DFT results

Q: What does PBEsol give for monoclinic Ca$_2$GdO$_3$ (space group C2/m)?
A: The cell length a is 5.837 Å, the lattice parameter b is 3.367 Å and the c-axis length is 8.365 Å.

Q: What does optB88-vdW give for the point defect Bi$_{V}$ in tetragonal lanthanum orthovanadate (sublattice concentration 1/6)?
A: The calculated widest DOS gap near the Fermi level E$_F$ is 1.874 eV and the calculated E$_{LUMO}$ − E$_{HOMO}$ is 1.874 eV.
Experiment gives undoped LaVO4 (monoclinic monazite, P21/c) a band gap of 3.4 eV (powder, 300 K, diffuse reflectance).